Simulation summary

Calculations on Ba₂CoSe₂O₆Cl₂ in Pnnm, no. 58 with GGA-PBEsol yield an atomic volume of 17 A^3/atom. As measured, it has a volume of 17.72 Å³/atom (293 K, diffraction).
Calculations on Ga4AlP4As in Imm2 (-0.8% biaxial strain in the (001) plane) with GFN1-xTB (tight binding) yield an atomic volume of 22 A^3/atom.
With GGA-PBE, we obtain for Sn₃Si₄Ge₇ in R3m, no. 160 (under biaxial strain of +0.5% in the (0001) plane) an atomic volume of 25 A^3/atom.
With SevenNet-0 (machine-learned potential), we obtain for vacancy-ordered double perovskite Rb2SnCl6 in Fm-3m an atomic volume of 32 A^3/atom. Measurements on it find a volume of 28.94 Å³/atom (diffraction).
With GGA-PBEsol, we obtain for In₃P₂N in Cmc2₁, no. 36 an atomic volume of 21 A^3/atom.
Calculations on ordered Hf₀.₅Zr₀.₂₅Ti₀.₂₅O₂ in Amm2, no. 38 with SevenNet-l3i5 (machine-learned potential) yield an atomic volume of 11 A^3/atom.
With DFT-LDA, we obtain for NiCu₂Al₃ in P4/mmm, no. 123 an atomic volume of 12 A^3/atom.
With GGA-PBEsol, we obtain for Nb₂Cr₂CN in P4mm, no. 99 ([100] axis strained uniaxially by +3%) an atomic volume of 11 A^3/atom.
Calculations on ordered Mg₀.₅Zn₀.₅O in P3m1, no. 156 ([0001] axis strained uniaxially by -1.5%) with rigid-ion Morse (force field) yield an atomic volume of 12 A^3/atom.
With GGA-PBEsol, we obtain for MgTi2O4 in Fd-3m an atomic volume of 11 A^3/atom.
Calculations on α-tungsten trioxide in P4/ncc, no. 130 with BLYP yield an atomic volume of 15 A^3/atom. Experimentally, it has a volume of 13.74 Å³/atom (diffraction).
With GGA-PBE, we obtain for ordered Ta₀.₅Nb₀.₅P in Imm2, no. 44 ([010] axis strained uniaxially by +1.5%) an atomic volume of 16 A^3/atom.
Calculations on Sn₃PbSe₂Te₂ in I4/mmm, no. 139 (under biaxial strain of +3% in the (001) plane) with PBE+SOC yield an atomic volume of 33 A^3/atom.
Calculations on CoNiSi₄ in R-3m, no. 166 (under biaxial strain of -0.8% in the (0001) plane) with GFN1-xTB (tight binding) yield an atomic volume of 14 A^3/atom.
With PET-OMAD-S (machine-learned potential), we obtain for ordered CdBiS₂I₀.₅Br₀.₅ in Cm, no. 8 (under biaxial strain of +2.4% in the (001) plane) an atomic volume of 26 A^3/atom.
With DFT-LDA, we obtain for Zn2SeTe in P3m1 an atomic volume of 24 A^3/atom.
Calculations on HfSnO₄ in I4₁/amd, no. 141 with GGA-PBE yield an atomic volume of 13 A^3/atom.
With GGA-PBE, we obtain for In6AlBN2P6 in Imm2 (+2.25% uniaxial strain along [010]) an atomic volume of 21 A^3/atom.
With PET-OMat-S (machine-learned potential), we obtain for HfW₅N₆ in P-31m, no. 162 an atomic volume of 10 A^3/atom.
Calculations on ordered Mg₀.₆₂₅Zn₀.₃₇₅Se in R3m, no. 160 with PW91 yield an atomic volume of 21 A^3/atom.
Calculations on ordered Mg₀.₂₅Zn₀.₇₅O in P3m1, no. 156 (under biaxial strain of +1% in the (0001) plane) with DFT-LDA yield an atomic volume of 12 A^3/atom.
With GGA-PBEsol, we obtain for scandium phosphide in Fm-3m, no. 225 (pressurized to 16 GPa) an atomic volume of 16 A^3/atom. Experiment gives ScP (Fm-3m) at ambient pressure a volume of 18.74 Å³/atom (diffraction).
Calculations on ferroelectric orthorhombic zirconia (under biaxial strain of +0.5% in the (001) plane) with rigid-ion Morse (force field) yield an atomic volume of 11 A^3/atom. Measurements on unstrained ZrO2 (Pca21) find a volume of 11.28 Å³/atom (diffraction).
With PET-OMat-S (machine-learned potential), we obtain for Ge₂Sb₂Se₂Te₃ in Cm, no. 8 an atomic volume of 30 A^3/atom.